Calculated properties

Calculations on Ca2RhZn3 in R-3m with r2SCAN yield a mean atomic volume of 18.6 Å^3/atom.
Calculations on tetragonal ordered CdTe0.5Se0.25S0.25 in I-4, tetragonal with r2SCAN+rVV10 yield a mean atomic volume of 30.4 Å^3/atom.
With r2SCAN, we obtain for HfTa2 in P63/mmc a mean atomic volume of 19.7 Å^3/atom.
With r2SCAN+rVV10, we obtain for rhombohedral DyBiBr6 in R3, rhombohedral a mean atomic volume of 34.5 Å^3/atom.
With r2SCAN+rVV10, we obtain for Pd3S4 in R-3m a mean atomic volume of 17.3 Å^3/atom.
Calculations on Rb2Sn(OH)6 in R-3 with r2SCAN+rVV10 yield a mean atomic volume of 11.0 Å^3/atom.
Calculations on orthorhombic YMg4Pd in Pmma, orthorhombic with r2SCAN+rVV10 yield a mean atomic volume of 22.2 Å^3/atom.
With r2SCAN+rVV10, we obtain for monoclinic Sc5Sb2 in C2/c, monoclinic a mean atomic volume of 23.9 Å^3/atom.
Calculations on orthorhombic Hf3SnC in Cmcm, orthorhombic with PBEsol yield a mean atomic volume of 17.8 Å^3/atom.
Calculations on monoclinic NaCrW2O8 in P2/c, monoclinic with r2SCAN+U yield a mean atomic volume of 11.6 Å^3/atom.
With HSE06, we obtain for orthorhombic ErMn2O5 in Pbam, orthorhombic a mean atomic volume of 10.7 Å^3/atom. In experiments on ErMn2O5 (Pbam), the volume is 10.78 Å³/atom (diffraction).
With PBEsol, we obtain for CaAcIn in P63/mmc a mean atomic volume of 33.4 Å^3/atom.
With r2SCAN, we obtain for BaIn in Cmcm a mean atomic volume of 36.5 Å^3/atom.
With r2SCAN, we obtain for Na3VO4 in I-42m a mean atomic volume of 14.6 Å^3/atom.
Calculations on PrAg3Te3 in R-3 with r2SCAN yield a mean atomic volume of 28.9 Å^3/atom.
With rev-vdW-DF2, we obtain for rhombohedral manganese bismuth telluride in R-3m, rhombohedral a mean atomic volume of 31.6 Å^3/atom. In the lab, Bi2MnTe4 (R-3m) shows a volume of 31.69 Å³/atom (diffraction).
With r2SCAN, we obtain for monoclinic Mn13Ge2 in C2/m, monoclinic a mean atomic volume of 14.2 Å^3/atom.
Calculations on triclinic MnGa7Si8O28 in P1, triclinic with r2SCAN yield a mean atomic volume of 10.9 Å^3/atom.
Calculations on orthorhombic Y3Ni5Al19 in Cmcm, orthorhombic with r2SCAN yield a mean atomic volume of 16.0 Å^3/atom.
Calculations on hexagonal cobalt(II) oxide with r2SCAN yield a mean atomic volume of 11.5 Å^3/atom. As measured, CoO (Fm-3m) has a volume of 9.71 Å³/atom (diffraction).
Calculations on orthorhombic ScNiZn in Cmcm, orthorhombic with r2SCAN yield a mean atomic volume of 15.2 Å^3/atom.
With r2SCAN, we obtain for tetragonal ZnIn2SnAs4 in I-42m, tetragonal a mean atomic volume of 26.9 Å^3/atom.
Calculations on orthorhombic HgZn2S3 in Imm2, orthorhombic with r2SCAN+rVV10 yield a mean atomic volume of 21.2 Å^3/atom.
With r2SCAN+rVV10, we obtain for C6N4S2Cl2 in P21/c a mean atomic volume of 14.9 Å^3/atom. In experiments on it, the volume is 15.53 Å³/atom (293 K, diffraction).